[r2SCAN+rVV10] Sr2Ca in P-3m1, trigonal: formation energy per atom = 0.0 eV atom⁻¹
[r2SCAN meta-GGA] RaNiIO6 in P312, trigonal: formation energy per atom = -1.3 eV atom⁻¹
[rev-vdW-DF2] PrOI in P4/nmm: cell volume per atom = 26 Å³/atom; vs measured: volume = 25.49 Å³/atom (diffraction)
[r2SCAN meta-GGA] TiNiCu in I4mm, tetragonal: shear modulus = 67.1 GPa, Young's modulus E = 178 GPa
[a Pourbaix diagram (r2SCAN+rVV10, with tabulated energies of ions and oxides)] MnSnO4 in I41md: maximum fraction of atoms other than O and H dissolved or released as gas at pH 0 between 1.23 and 1.8 V = 50 %, volume of oxygen-bearing solid products relative to the original volume at the maximum Pourbaix decomposition energy (pH 0, 1.23 to 1.8 V) = 0.6, maximum Pourbaix decomposition energy at pH 0 from 1.23 to 1.8 V = 0.18 eV atom⁻¹
[r2SCAN, on the structure from HSE06] Na2TiN2 in P4/nmm, tetragonal: high-frequency dielectric constant calculated with r2SCAN = 6.08
[r2SCAN+rVV10] AgPbTeF in P4/nmm, tetragonal: total magnetic moment per atom = 0.0 μB per atom
[HSE06 hybrid DFT] Mg3TaO3F5 in Pmm2, orthorhombic: calculated Eg^dir = 5.45 eV
[DFT (PBE)] YIrPtSi2 in P4/nmm, tetragonal: cell volume per atom = 17 Å³/atom
[HSE06 hybrid DFT] Ga2HfO5 in Cmcm: calculated bandgap energy = 5.2 eV
[DD-r2SCANH] Si2O3(SO4) in C2, monoclinic: calculated bandgap energy = 10.8 eV
[r2SCAN meta-GGA] LaAuGe in I41md, tetragonal: calculated bandgap energy = 0.0 eV